First-principles data

At the vdW-DF-cx level, a cadmium-for-silicon substitution (CdSi) in α-quartz silicon dioxide (1 in every 18 substituted) shows a total spin magnetic moment of the cell of 2 μ_B and a largest atomic spin magnetic moment of 0.356 μ_B.
At the HSE06 hybrid DFT level, a tin-for-antimony substitution (SnSb) in monoclinic Al5As3Sb2 [Cm, monoclinic] (1 in every 6 substituted) (remark: doubtful: a missing or small moment may come from starting with too little spin, or none) shows a calculated widest gap in the density of states around EF of 0.649 eV, a total spin magnetic moment of the cell of 0.000 μ_B and a largest atomic spin magnetic moment of 0.000 μ_B.
According to PET-MAD-S 1.6 (machine-learned potential), a (110)-oriented monoclinic ZrTaC surface [C2/m, monoclinic] (thickness t = 9.1 Å) has a specific surface energy of 2.94 J m⁻².
At the DFT (PBEsol) level, a (001)-oriented orthorhombic RbSrCl3 surface [Pnma, orthorhombic] (thickness t = 3.8 Å) shows an ionization potential of 6.18 eV.
At the MACE-MPA-0 (machine-learned potential) level, monoclinic KRuO3 [P2_1/c, monoclinic] shows a Voigt–Reuss–Hill shear modulus of 8.49 GPa, a Young's modulus (Voigt–Reuss–Hill average) of 22.40 GPa, a Hill-averaged Poisson ratio of 0.319, an aggregate compressional wave velocity VP of 3.208 km s⁻¹, a polycrystalline transverse sound velocity of 1.654 km s⁻¹ and a ΘD (elastic) of 202.7 K.
According to r2SCAN meta-GGA, ScNi2Al3 [P63/mmc] has a unit cell dimension a of 4.037 angstrom and a lattice parameter c of 12.51 angstrom.
At the r2SCAN meta-GGA level, a germanium-for-tungsten substitution (GeW) in scheelite-type barium tungstate (25% Ge-doped) shows a unit cell dimension a of 5.633 angstrom, a lattice parameter c of 12.70 angstrom, a mean distance between the dopant and its 4 nearest neighbours of 1.757 angstrom and a volume change per atom of -0.273 %.
At the DFT (PBEsol) level, hexagonal Mn4AlSnC2 [P-6m2, hexagonal] (remark: not the ground state) shows a magnetic moment of 0.88 μB per atom.
At the r2SCAN meta-GGA level, orthorhombic potassium difluoroiodate [Pca2_1, orthorhombic] shows a unit cell dimension a of 8.306 angstrom, a unit-cell parameter b of 6.063 angstrom and a lattice parameter c of 8.331 angstrom. In experiments on it, a = 8.394 Å (on the paper's own axes).
At the r2SCAN meta-GGA level, WTa5Nb [Cm] shows an atomic volume of 17.7 Å3/atom.
At the optPBE-vdW level, monoclinic MnFe2Pt2Ni5 [C2/m, monoclinic] shows a DOS within ~0.4 eV of EF of 1.013 states/eV per atom, a spin polarization near the Fermi level of -28.10 % and a largest atomic spin magnetic moment of 3.220 μ_B.
According to DFT (PBEsol), hexagonal Pt5Al [P-62m, hexagonal] has an atomic volume of 14.8 Å3/atom.
According to DFT (PBEsol), trigonal BaLaPd2Ga2 [P-3m1, trigonal] (remark: without LO-TO splitting) has a maximum zone-center phonon frequency (no LO-TO splitting) of 175 1/cm.
According to HSE06 hybrid DFT, a selenium-for-arsenic substitution (SeAs) in tetragonal In2PAs [P4/mmm, tetragonal] (1 in every 8 substituted) has a DOS within ~0.4 eV of EF of 0.362 states/eV per atom.
According to BEEF-vdW, cubic Fe2CoSn [F-43m, cubic] has a DOS within ~0.4 eV of EF of 0.757 states/eV per atom, a spin polarization near the Fermi level of -33.32 % and a largest atomic spin magnetic moment of 2.726 μ_B.
According to BLYP+SOC, a (110)-oriented tetragonal Fe2CoPd3 surface [P4/mmm, tetragonal] (thickness t = 3.7 Å) has a magnetic moment of 1.55 μB per atom.
At the DFT-LDA level, a (0001)-oriented hexagonal Mg4In3 surface [P6_3/m, hexagonal] (thickness t = 13.2 Å) (remark: doubtful) shows a DOS within ~0.2 eV of EF of 0.338 states/eV per atom.
According to HSE12s, a (101)-oriented tetragonal CoCuSn4 surface [P4/mmm, tetragonal] (thickness t = 3.6 Å) has a magnetic moment of 0.35 μB per atom.
At the GAM level, a (11-20)-oriented rhombohedral ScMoO2 surface [R-3m, rhombohedral] (thickness t = 10.6 Å) shows a calculated band gap of 0.00 eV.
According to HSE06 hybrid DFT, a neutral sulfur monovacancy (VS) (site 1 of 6) in monoclinic Zn4S3Se [Cm, monoclinic] (supercell of 32 atoms) has a mean outward relaxation of the nearest neighbours around the defect of -0.100 angstrom and a maximum atomic displacement in the host lattice of 0.689 angstrom.
At the HSE06 hybrid DFT level, a neutral cadmium monovacancy (VCd) (site 1 of 4) in orthorhombic Cd8SeTe7 [Fmm2, orthorhombic] (supercell of 32 atoms) shows a calculated widest gap in the density of states around EF of 1.494 eV and a calculated E_gap (HOMO-LUMO) of 0.000 eV.
At the DFT (PBEsol) level, an arsenic-for-sulfur substitution (AsS) (next to 2 Mo and 1 W) in orthorhombic W2TiMoS8 [Pmm2, orthorhombic] (1 in every 32 substituted) shows a DOS within ~0.4 eV of EF of 0.382 states/eV per atom.
At the N12 level, a neutral selenium monovacancy (v_{Se}) (site 1 of 5) in a sheet of V2Sn2S3Se5 (supercell of 36 atoms) (remark: doubtful: the moment doesn't fit the electron count, so bands are partly filled on this k-mesh) shows a total spin magnetic moment of the cell of 7.46 μ_B and a largest atomic spin magnetic moment of 1.244 μ_B.
According to DFT (PBEsol), a neutral Zr vacancy (site 1 of 3) in HfZr3WC5 [R3m] (30-atom cell, from the pure elements) has a defect formation enthalpy ΔHf of 9.41 eV.